Calculated properties

With r²SCAN, we obtain for Ti3GaN (Pm-3m, #221) a calculated bandgap of 0.00 eV.

Calculations on Hg8Se7S (F-43m) with HSE06 yield a calculated bandgap of 0.00 eV.

Calculations on calcite-type InBO3 (R-3c) with DD-r2SCANH with spin-orbit coupling yield a calculated bandgap of 6.38 eV. As measured, it has a band gap of 5.4 eV (powder).

Calculations on PrInTe2 (R-3m, #166) with HSE06 (remark: 4f levels left out) yield a calculated bandgap of 0.18 eV.

With HSE06, we obtain for Na2ZrO3 (C2/m) a calculated bandgap of 6.10 eV.

Calculations on ordered Mg0.2Zn0.8Se (I-4, #82) with r2SCAN+rVV10 yield a calculated bandgap of 2.13 eV.

With HSE06, we obtain for AgBiBr4 (P2/c) a calculated bandgap of 2.86 eV.

With HSE06, we obtain for Hg2In2Te (R-3m) a calculated bandgap of 0.00 eV.

With HSE06, we obtain for Sr5MgNb36O96 (C2) a calculated bandgap of 3.40 eV.

With r²SCAN, we obtain for chalcopyrite CGSe (I-42d, #122) a calculated bandgap of 0.54 eV. In the lab, CuGaSe2 (I-42d) shows a band gap of 1.68 eV (chalcopyrite).

Calculations on RaSrNb4N8 (P-31m, #162) with HSE06 yield a calculated bandgap of 3.27 eV.

Calculations on MgCrO4 (Cmcm) with an optimally tuned hybrid yield a calculated bandgap of 4.56 eV.

With DD-RSH-CAM with spin-orbit coupling, we obtain for Na4Sc3InSi8O24 (P2) a calculated bandgap of 8.90 eV.

With DD-r2SCANH with spin-orbit coupling, we obtain for MgCdSn2P4 (I-4, #82) a calculated bandgap of 1.87 eV.

With r²SCAN, we obtain for Ni3SiB (C2/m) a calculated bandgap of 0.00 eV.

With HSE06, we obtain for CaFe2O6 (P-31m, #162) a calculated bandgap of 2.73 eV.

Calculations on InN (indium mononitride) (F-43m, #216) with r2SCANh yield a calculated bandgap of 0.41 eV. As measured, InN (F-43m) has a band gap of 0.61 eV (zincblende, direct).

Calculations on Rb6SBr4 (R-3c, #167) with HSE06 yield a calculated bandgap of 2.69 eV.

With r2SCANh, we obtain for Zn16GeSi15As16P16 (C2, #5) a calculated bandgap of 1.88 eV.

Calculations on LiGe3AsTe5 (Cm, #8) with HSE06 yield a calculated bandgap of 0.46 eV.

Calculations on AgAsS (Pnma) with DD-RSH-CAM with spin-orbit coupling yield a calculated bandgap of 0.71 eV.

Calculations on Ca2BiCrO6 (Cmc21) with r²SCAN yield a calculated bandgap of 0.47 eV.

Calculations on Dy2Se3 (dysprosium sesquiselenide) (Fddd, #70) with r²SCAN (remark: 4f levels left out) yield a calculated bandgap of 1.69 eV.

Calculations on LaRhAs (I4_1md, #109) with r²SCAN yield a calculated bandgap of 0.00 eV.

Calculations on Ag8In8Te15Cl (C2) with HSEsol yield a calculated bandgap of 0.00 eV.

Calculations on TlZnF3 (Pm-3m, #221) with HSE06 yield a calculated bandgap of 5.06 eV.

Calculations on GaAsSe3 (Cmc2_1, #36) with HSE06 yield a calculated bandgap of 1.52 eV.

Calculations on AgHg2GaSe4 (I-42m, #121) with HSE06+D3 yield a calculated bandgap of 0.65 eV.

With r²SCAN, we obtain for MnP-type iron monoarsenide (Pnma, #62) a calculated bandgap of 0.00 eV. Experiment gives FeAs (Pnma) a band gap of 0 eV (metallic, no gap).

With HSE06, we obtain for Li3La2(BO3)3 (P2_1/c, #14) a calculated bandgap of 6.70 eV.

With HSE06, we obtain for NaYMo2O8 (I-4) a calculated bandgap of 4.67 eV.

With an optimally tuned hybrid with spin-orbit coupling, we obtain for CuCdAlTe3 (I-42d) a calculated bandgap of 2.07 eV.